First-principles data

PET-OMAD-S (machine-learned potential) predicts that trigonal InAl2Sb3 (indium aluminum antimonide) (space group P3m1) has an elastic constant C44 of 21.65 GPa, a Poisson's ratio (Hill average) of 0.271, a Vickers hardness (empirical estimate) of 3.796 GPa, a longitudinal speed of sound in a polycrystal of 4.083 km/s, a transverse speed of sound in a polycrystal of 2.290 km/s and an elastic Debye temperature of 242.0 K.
PBE0 gives monoclinic Al3In3Sb3PAs2 (space group Cm) (at 1 GPa) a calculated smallest direct gap of 1.431 eV.
PBEsol predicts that AgCrZrSe4 (space group P2/m) has a volume of 22 Å³/atom.
r2SCAN predicts that CuPt-ordered AlGaAs2 (space group R3m) has an electron effective mass of 0.09 m_e.
PBEsol predicts that monoclinic TiNbN2 (titanium niobium nitride) (space group C2/m) (+1.5% strain along [010], no Poisson relaxation) has a calculated band gap of 0.0 eV.
LDA gives rock-salt VO (space group Fm-3m) (-3% biaxial strain in the (110) plane) a density of states within about 0.4 eV of the Fermi level of 0.819 states/eV per atom and a largest spin moment on one atom of 1.292 μB.
PET-MAD-S 1.6 (machine-learned potential) gives orthorhombic Ni2Si (nickel silicide) (space group Pnma) ((001)-plane biaxial strain: -1.5%) a volume of 10 Å³/atom. Experimentally, unstrained Ni2Si (Pnma) has a volume of 10.92 Å³/atom (diffraction).
r2SCAN gives tetragonal Pb2ZrRuO6 (lead zirconium ruthenium oxide) (space group P4/mmm) (remark: doubtful: it includes the strain energy of another functional's geometry) a formation energy of -1.9 eV/atom.
rev-vdW-DF2 predicts that rhombohedral AlIn3O6 (aluminum indium oxide) (space group R3) ((0001)-plane biaxial strain: +1.6%) has an energy relative to the unstrained cell of 6.195 meV/atom and a mean in-plane stress, positive in tension of 5.579 GPa.
optB86b-vdW gives CdI2-type HfSe2 a lowest optical phonon at the zone centre (negative if imaginary) of 93.97 cm⁻¹.
PW91 gives cubic ReO3 (space group Pm-3m) a mean Fermi velocity of 8.572 10⁵ m/s.
LDA predicts that FeVS2Se2 (space group P-6m2) (on the lattice of FeTaS2Se2) has a density of states within about 0.2 eV of the Fermi level of 0.763 states/eV per atom, a spin polarisation near the Fermi level of -37.15 % and a largest spin moment on one atom of 1.555 μB.
PBE predicts that hexagonal FeTe (space group P63/mmc) (remark: doubtful) has a density of states within about 0.2 eV of the Fermi level of 1.357 states/eV per atom and a mean Fermi velocity of 2.457 10⁵ m/s.
RPBE predicts that NaCuSe (space group P4/nmm) (+1.2% uniaxial strain along [110]) has a volume of 21 Å³/atom. Experimentally, unstrained NaCuSe (P4/nmm) has a volume of 19.11 Å³/atom (diffraction).
PBE gives tetragonal ZrOS (space group P4/nmm) (-3% strain along [110], no Poisson relaxation) a lowest optical phonon at the zone centre (negative if imaginary) of 164.7 cm⁻¹.
PBE predicts that Co20Al3C6 (space group Fm-3m) has a largest spin moment on one atom of 1.130 μB.
PBE+D2 gives rhombohedral YAl3O6 (yttrium aluminum oxide) (space group R3) a calculated band gap of 5.0 eV.
HSE06@PBE gives monoclinic InGa4AlN6 (indium gallium aluminum nitride) (space group Cm) a calculated smallest direct gap of 2.691 eV.
SevenNet-0 (machine-learned potential) predicts that cubic Cu (space group Fm-3m) has a shear modulus (Hill average) of 37.86 GPa, a Young's modulus (Hill average) of 104.4 GPa, an elastic constant C11 of 175.8 GPa, an elastic constant C12 of 126.6 GPa, an elastic constant C44 of 50.50 GPa and a Poisson's ratio (Hill average) of 0.378. Measurements on it find a shear modulus of 44.1 GPa (291 K), a Young's modulus of 117 GPa (hard temper), a C11 of 168.4 GPa (fcc), a C12 of 121.4 GPa (single crystal, 300 K), a C44 of 75.4 GPa (fcc) and a Poisson's ratio of 0.35 (298 K).
vdW-DF-C09 gives trigonal HfTaNbC3 (hafnium tantalum niobium carbide) (space group P3m1) a density of states within about 0.4 eV of the Fermi level of 0.289 states/eV per atom.
PBEsol gives orthorhombic ScSr2TaO6 (scandium strontium tantalum oxide) (space group Pmm2) a formation energy of -3.2 eV/atom.
PBEsol predicts that rhombohedral Li2NbBiO6 (lithium niobium bismuth oxide) (space group R3) ((0001)-plane biaxial strain: -1%) has a hole mass (harmonic mean over directions) of 2.094 m_e, an energy relative to the unstrained cell of 2.089 meV/atom and a mean in-plane stress, positive in tension of -2.450 GPa.
r2SCAN gives hexagonal CoAs (cobalt arsenide) (space group P63/mmc) a density of states within about 0.2 eV of the Fermi level of 0.596 states/eV per atom and a mean Fermi velocity of 5.076 10⁵ m/s.
PBEsol predicts that hexagonal SiPb (space group P63/mmc) (remark: doubtful) has a mean Fermi velocity of 10.06 10⁵ m/s.